First-principles data

EAM (force field) run on NiCoZr₂ (No. 11), (001) plane strained biaxially by -1% (remark: doubtful: it relaxed to a cell whose proportions differ from the given one's by over 8%; without LO-TO splitting) finished: top optical phonon = 283 cm⁻¹
PBEsol run on CoSi (Pnma), +2.4% biaxial strain in the (001) plane, other dimensions held (remark: without LO-TO splitting) finished: top optical phonon = 420 cm⁻¹ [measured: unstrained CoSi (P213): highest zone-centre phonon = 420 cm⁻¹ (single crystal, infrared reflectivity)]
PBEsol run on Mo2RhCu (P4/mmm) (remark: without LO-TO splitting) finished: top optical phonon = 237 cm⁻¹
PBEsol run on YFe2Si2 (I4/mmm) (remark: without LO-TO splitting) finished: top optical phonon = 435 cm⁻¹
MACE-MPA-0 (machine-learned potential) run on HfZnO₃ (No. 161) (remark: doubtful; without LO-TO splitting) finished: top optical phonon = 723 cm⁻¹
r2SCAN run on chalcopyrite AlAgSe₂, at 2 GPa (remark: without LO-TO splitting) finished: top optical phonon = 373 cm⁻¹
PBEsol run on ZrPtSi (Pnma) (remark: without LO-TO splitting) finished: top optical phonon = 388 cm⁻¹
SevenNet-l3i5 (machine-learned potential) run on MnPtNi4 (Cmmm), +1.5% uniaxial strain along [100], other dimensions held (remark: without LO-TO splitting) finished: top optical phonon = 236 cm⁻¹
MACE-MPA-0 (machine-learned potential) run on FeNbV₂ (No. 123) (remark: without LO-TO splitting) finished: top optical phonon = 257 cm⁻¹
GFN1-xTB (tight binding) run on Ga3Al2BAs6 (P3m1), +0.8% biaxial strain in the (0001) plane (remark: without LO-TO splitting) finished: top optical phonon = 587 cm⁻¹
MACE-MPA-0 (machine-learned potential) run on α-Ta₂C (No. 164), (11-20) plane strained biaxially by +1.6% (remark: without LO-TO splitting) finished: top optical phonon = 558 cm⁻¹
r2SCAN run on TiS (No. 187), +0.75% shear, axes [1-100] and [0001] (remark: without LO-TO splitting) finished: top optical phonon = 378 cm⁻¹
r2SCAN+D4 run on RbC (No. 189) (remark: without LO-TO splitting) finished: top optical phonon = 1887 cm⁻¹
PET-OMAD-S (machine-learned potential) run on zinc-blende Si₀.₅Ge₀.₅ (No. 216), +3.6% strain along [001], no Poisson relaxation (remark: without LO-TO splitting) finished: top optical phonon = 390 cm⁻¹ [measured: Si0.5Ge0.5 (diamond-type random alloy, Fd-3m): highest zone-centre phonon = 490 cm⁻¹ (film, 300 K, Raman scattering)]
r2SCAN run on L12 Al₃Ti, +1% strain along [110], no Poisson relaxation (remark: without LO-TO splitting) finished: top optical phonon = 356 cm⁻¹
MACE-MPA-0 (machine-learned potential) run on Sn₄PbSeTe₄ (No. 107) (remark: without LO-TO splitting) finished: top optical phonon = 139 cm⁻¹
r2SCAN run on Au2Ag5 (C2/m) (remark: without LO-TO splitting) finished: top optical phonon = 150 cm⁻¹
PBEsol run on B2 PtSc (No. 221) (remark: without LO-TO splitting) finished: top optical phonon = 169 cm⁻¹
r2SCAN run on Os₂SrO₆ (No. 162) (remark: without LO-TO splitting) finished: top optical phonon = 671 cm⁻¹
SevenNet-0 (machine-learned potential) run on CrRh4 (I4/m), +1% uniaxial strain along [100] (remark: without LO-TO splitting) finished: top optical phonon = 201 cm⁻¹
PBEsol run on Cs2H2SSe (Pm), on the lattice of Rb2H2SSe (remark: without LO-TO splitting) finished: top optical phonon = 2563 cm⁻¹
PBEsol run on Al₂NP (No. 160) (remark: without LO-TO splitting) finished: top optical phonon = 640 cm⁻¹
rVV10 run on H₂HgNCl (No. 51), +1% uniaxial deformation along [010] (remark: without LO-TO splitting) finished: top optical phonon = 3235 cm⁻¹
PBEsol run on Li2AgBiBr6 (R3), +3% biaxial strain in the (0001) plane, other dimensions held (remark: without LO-TO splitting) finished: top optical phonon = 205 cm⁻¹